{"formula": "Sn2SbPCl2", "case": "sheet", "xc": "r²SCAN+SOC", "conduction-band effective mass [m0]": 0.14}
{"formula": "In2TeSe", "case": "free-standing 2D crystal, under an in-plane biaxial strain of +1%", "xc": "PET-OMat-S (machine-learned potential)", "lowest zone-center optical phonon frequency (negative if imaginary) [cm^-1]": 33.69}
{"formula": "orthorhombic TmMnCu5", "sg": "Pnma", "xc": "GGA-PBE", "E_form [eV/atom]": -0.10}
{"formula": "cubic Cs2S", "sg": "Fm-3m", "xc": "LDA", "remark": "without LO-TO splitting", "highest phonon wavenumber at q = 0 (without LO–TO splitting) [cm^-1]": 149}
{"formula": "spinel CdAl2S4", "sg": "Fd-3m", "xc": "PET-OMat-S (machine-learned potential)", "E_form [eV/atom]": -0.96}
{"formula": "orthorhombic AgNbO3", "sg": "Cmcm", "xc": "GGA-PBEsol", "volume [Å3/atom]": 11.9, "lab value": "AgNbO3 (Pbcm): volume 12.15 Å³/atom (292 K, diffraction)"}
{"formula": "orthorhombic GaAl2Sb3", "sg": "Imm2", "xc": "GGA-PBEsol", "theoretical density [g/cm^3]": 4.653, "⟨dNN⟩ [Å]": 2.656}
{"formula": "Bi2Sb2SeTe5", "case": "free-standing 2D crystal, uniaxial ε = +0.75% along the shortest lattice translation", "xc": "HSE06+D3(BJ)", "IP [eV]": 5.40}
{"formula": "beta-cristobalite SiO2", "sg": "Fd-3m", "case": "uniaxial strain ∥ [111]: -1.2%", "xc": "GGA-PBE", "calculated lowest direct band-gap energy E_dir [eV]": 5.366, "lab value": "unstrained SiO2 (P42/mnm): optical gap 8.75 eV (single crystal, 290 K, optical absorption threshold)"}
{"formula": "tetragonal LiGaO2", "sg": "P41212", "xc": "GGA-PBEsol", "polycrystalline shear modulus in the Voigt-Reuss-Hill approximation [GPa]": 39.63, "aggregate Young's modulus Y (VRH) [GPa]": 103.4, "elastic stiffness c11 [GPa]": 119.5, "elastic stiffness c12 [GPa]": 67.78, "elastic stiffness c13 [GPa]": 68.21}
{"formula": "Cd2Al3GaS8", "sg": "C2", "case": "+4.5% biaxial strain in the (010) plane", "xc": "GGA-PBEsol", "E_strained − E_unstrained [meV per atom]": 11.11, "average in-plane stress (σxx + σyy)/2 (tensile > 0) [GPa]": 1.783}
{"formula": "GeC", "sg": "R-3m", "case": "on the lattice of SiC", "xc": "PET-OMat-S (machine-learned potential)", "remark": "without LO-TO splitting", "highest phonon wavenumber at q = 0 (without LO–TO splitting) [cm^-1]": 1038}